DFT results

compound  symmetry  method  result  measured
α-Bi  -  DFT-PBEsol  mean atomic volume 34.4 Å³ per atom  volume = 35.07 Å³/atom (78 K, diffraction)
TiWRh₄  F-43m, #216  SCAN  computed band gap 0.00 eV  -